Calculations on a sheet of Ge2SSe in P21/m (1 layer) with rVV10 yield an E_vac − E_CBM of 3.40 eV.
Calculations on an atomically thin sheet of BiSbSeTe2 in No. 160 (2 layers) with revPBE+D3(BJ) (remark: doubtful) yield an E_vac − E_CBM of 4.40 eV.
Calculations on a sheet of SnSb2Te4 in R-3m (2 layers) with MS2 yield an E_vac − E_CBM of 4.37 eV.
Calculations on the (100) Ga3NAs2 surface in No. 44 (7.5 Å film) with PW91 yield an E_vac − E_CBM of 3.83 eV.
With TPSS, we obtain for an atomically thin sheet of H2CdO2 an E_vac − E_CBM of 1.90 eV.
Calculations on the (110) zinc-blende ZnS surface in No. 216 (7.6 Å film) with PBE+D3(BJ) yield an E_vac − E_CBM of 3.57 eV. Measurements on it find an electron affinity of 3.8 eV ((110) face, photoemission ionisation energy minus band gap).
With GGA-PBE, we obtain for the (11-20) wurtzite ZnTe surface in No. 186 (8.7 Å film) an E_vac − E_CBM of 3.37 eV. As measured, ZnTe (F-43m) has an electron affinity of 3.5 eV (300 K).
Calculations on a sheet of Hf2TiSnS8 in Cm (2 layers) with LDA (remark: doubtful) yield an E_vac − E_CBM of 5.94 eV.
With revPBE, we obtain for the (100) surface of ZrO2 in P42/nmc (7.2 Å film) an E_vac − E_CBM of 2.38 eV. Experiment gives ZrO2 (phase not stated) an electron affinity of 2.4 eV.
With WC, we obtain for the (11-20) GaAl2P3 surface in No. 156 (3.9 Å film) an E_vac − E_CBM of 3.84 eV.
Calculations on an atomically thin sheet of MoSeTe in No. 8 (1 layer) with vdW-DF (remark: doubtful) yield an E_vac − E_CBM of 3.39 eV.
With GGA-PBE, we obtain for a (110) slab of HgTe (about 7 Å thick) an E_vac − E_CBM of 4.25 eV.
Calculations on the (010) surface of LiGaS2 in Pna21 (11.8 Å film) with optB88-vdW yield an E_vac − E_CBM of 3.77 eV.
With GGA-PBEsol, we obtain for the (10-10) BaCl2 surface in No. 189 (13.8 Å film) an E_vac − E_CBM of 2.23 eV.
With PBE+D3, we obtain for the (110) surface of AlN in F-43m (6.2 Å film) an E_vac − E_CBM of 3.27 eV. In experiments on AlN (phase not stated), the electron affinity is 1.9 eV (clean surface, approximate).
Calculations on the (100) surface of GaAl4P5 in I-4m2 (7.8 Å film) with r²SCAN yield an E_vac − E_CBM of 4.26 eV.
Calculations on the (11-20) SnSi2Ge3 surface in No. 156 (4.1 Å film, hydrogen-capped) with GGA-PBEsol yield an E_vac − E_CBM of 3.01 eV.
Calculations on the (100) In2AlAs2Sb surface in No. 44 (6.5 Å film) with PBE+D3 yield an E_vac − E_CBM of 4.54 eV.
With GGA-PBEsol, we obtain for the (110) xenotime-type LuPO4 surface (9.6 Å film) an E_vac − E_CBM of 2.87 eV.
With GGA-PBE, we obtain for the (010) Ga2AlNP2 surface in No. 8 (3.7 Å film) an E_vac − E_CBM of 3.58 eV.
Calculations on the (11-20) RbAsF6 surface in No. 148 (7.8 Å film) with HSE03 yield an E_vac − E_CBM of 3.84 eV.
With r2SCAN+D3(BJ), we obtain for an atomically thin sheet of SnO in No. 31 (2 layers) an E_vac − E_CBM of 3.04 eV. When SnO (P4/nmm) is measured, the electron affinity is 3.8 eV (printed film about 4 nm thick, UPS).
Calculations on a sheet of 4H-SnS2 in P63mc (1 layer) with HSE06@PBE yield an E_vac − E_CBM of 4.94 eV. Experiment gives SnS2 (P-3m1) an electron affinity of 4.16 eV (single crystal, 300 K, slight surface contamination, possible band bending, XPS and IPES).
With GGA-PBE, we obtain for the (110) Pt3NiS4 surface in No. 47 (12.0 Å film) an E_vac − E_CBM of 5.20 eV.
Calculations on an atomically thin sheet of CdI2-type HfSe2 (2 layers) with LAK yield an E_vac − E_CBM of 4.90 eV.
With GGA-PBE, we obtain for the (110) surface of zircon-type ScPO4 in I41/amd (9.3 Å film) an E_vac − E_CBM of 3.57 eV.
Calculations on the (11-20) CdZn3O4 surface in No. 156 (8.2 Å film) with r²SCAN yield an E_vac − E_CBM of 4.70 eV.
With HSE, we obtain for the (100) HgGeSe2 surface in No. 31 (7.8 Å film) an E_vac − E_CBM of 5.02 eV.
Calculations on an atomically thin sheet of In3GaSe4 in No. 11 (2 layers) with LDA yield an E_vac − E_CBM of 4.66 eV.
With HSE03, we obtain for the (010) surface of SnGeTe2 in Cm (4.3 Å film) an E_vac − E_CBM of 3.79 eV.
Calculations on the (001) surface of HfGeO4 in P2/c (4.9 Å film) with GGA-PBEsol yield an E_vac − E_CBM of 3.15 eV.
Calculations on the (11-20) In2AsSb surface in No. 156 (4.5 Å film) with GGA-PBE yield an E_vac − E_CBM of 3.55 eV.